{"compound": "low-temperature monoclinic BiO4P", "system": "P-site Si (SiP), substituted fraction x = 1/4", "method": "GGA-PBEsol", "remark": "doubtful: the moment doesn't fit the electron count, so bands are partly filled on this k-mesh", "calculated largest Eg near the Fermi energy [eV]": 3.790, "calculated gap between the highest occupied and lowest unoccupied levels [eV]": 0.000, "experiment": "undoped BiO4P (P21/c): band gap = 3.92 eV (powder, diffuse reflectance)"}
{"compound": "EuGeLi2S4", "space_group": "I-42m", "system": "Li-site Pb (PbLi), substituted fraction x = 1/8", "method": "HSE06 hybrid DFT", "calculated largest Eg near the Fermi energy [eV]": 0.675, "calculated gap between the highest occupied and lowest unoccupied levels [eV]": 0.675, "net spin magnetisation per cell [Bohr magnetons]": 27, "maximum site-projected spin moment [Bohr magnetons]": 6.710, "experiment": "undoped EuGeLi2S4 (I-42m): band gap = 2.54 eV"}